Crystal & Space group & System & experiment & Functional & Remark & Result \\
\hline
Sb$_2$O$_{11}$S$_2$ & R32 & (0001) face & - & HSE06, with the vacuum from r2SCAN+rVV10 & - & HSE06-calculated ionization energy (IE) 10.60 eV; EA (HSE06, most stable surface) 6.44 eV \\
Rb2LiAlAs2 & Ibam & (010) surface & - & HSE06, as a correction to r2SCAN+rVV10 & - & HSE06-calculated ionization energy (IE) 1.84 eV; EA (HSE06, most stable surface) -0.67 eV \\
WTeO$_6$ & R$\bar{3}$ & (02$\bar{2}$1) face & - & HSE06, as a correction to r2SCAN+rVV10 & about 1.3 eV less on a face of like energy & HSE06-calculated ionization energy (IE) 9.35 eV; EA (HSE06, most stable surface) 5.87 eV \\
CuLiSiS$_3$ & P2$_1$ & (001) face & - & HSE06, as a correction to r2SCAN+rVV10 & - & HSE06-calculated ionization energy (IE) 5.80 eV; E$_{vac}$ − E$_C$ (HSE06) 2.71 eV \\
Li2VF6 & C2/m & (20-1) surface & - & HSE06, as a correction to r2SCAN & - & HSE06-calculated ionization energy (IE) 9.17 eV; E$_{vac}$ − E$_C$ (HSE06) 5.91 eV \\
ThPbO$_4$ & P2$_1$ & (001) face & - & HSE06, as a correction to r2SCAN+rVV10 & - & HSE06-calculated ionization energy (IE) 7.16 eV; EA (HSE06, most stable surface) 4.62 eV \\
diamond cubic Si & - & (100) face & ionisation energy 5.3 eV (diamond, single crystal, (100) face, clean 2x1 reconstructed surface), electron affinity 3.83 eV ((100) face, angle-resolved UPS) & HSE06, as a correction to r2SCAN+rVV10 & - & HSE06-calculated ionization energy (IE) 5.37 eV; E$_{vac}$ − E$_C$ (HSE06) 4.24 eV \\
AlP & Pbca & (100) face, against: water & - & HSE06, as a correction to r2SCAN+rVV10 & - & HSE06-calculated ionization energy (IE) 6.08 eV; E$_{vac}$ − E$_C$ (HSE06) 3.36 eV \\
GaClF$_2$ & C2/m & (100) face & - & HSE06, as a correction to r2SCAN+rVV10 & - & HSE06-calculated ionization energy (IE) 9.13 eV; EA (HSE06, most stable surface) 3.58 eV \\
SnAu$_2$SrSe$_4$ & I222 & (001) face & - & HSE06, as a correction to r2SCAN+rVV10 & the crystal distorts in a learned potential & HSE06-calculated ionization energy (IE) 5.81 eV; E$_{vac}$ − E$_C$ (HSE06) 4.55 eV \\
BiLiO$_3$ & R$\bar{3}$ & (0001) face & - & HSE06, as a correction to r2SCAN+rVV10 & - & HSE06-calculated ionization energy (IE) 8.18 eV; EA (HSE06, most stable surface) 5.51 eV \\
CuBS2 & I-42d & (110) surface, against: water & - & HSE06, as a correction to r2SCAN+rVV10 & - & HSE06-calculated ionization energy (IE) 5.90 eV; E$_{vac}$ − E$_C$ (HSE06) 3.15 eV \\
GaO & P$\bar{6}$m2 & (0001) face & - & HSE06, as a correction to r2SCAN+rVV10 & - & HSE06-calculated ionization energy (IE) 7.48 eV; E$_{vac}$ − E$_C$ (HSE06) 5.35 eV \\
Pb$_2$RbI$_4$Br & I4/mcm & (001) face & - & HSE06, as a correction to r2SCAN+rVV10 & about 0.9 eV more on a face of like energy; the crystal distorts in a learned potential & HSE06-calculated ionization energy (IE) 5.51 eV; E$_{vac}$ − E$_C$ (HSE06) 2.43 eV \\
ordered Cs$_4$Ta$_{0.5}$Nb$_{0.5}$AsS$_3$ & P1 & (10$\bar{1}$) face & - & HSE06, as a correction to r2SCAN+rVV10 & about 0.4 eV more on a face of like energy & HSE06-calculated ionization energy (IE) 3.21 eV; EA (HSE06, most stable surface) 0.65 eV \\
ordered NbSe$_{0.5}$S$_{2.5}$ & P$\bar{1}$ & (001) face, against: TiO2 & - & HSE06, with the vacuum from r2SCAN+rVV10 & - & HSE06-calculated ionization energy (IE) 5.34 eV; E$_{vac}$ − E$_C$ (HSE06) 4.27 eV \\